[r2SCAN] Rb3Ag3Sb2 (R-3m): volume per atom = 34.0 Å3/atom
[r2SCAN] ordered Mg0.25Cd0.75 (R-3m): volume per atom = 21.7 Å3/atom [experiment: Mg0.25Cd0.75 (P63/mmc): volume = 21.22 Å³/atom (diffraction)]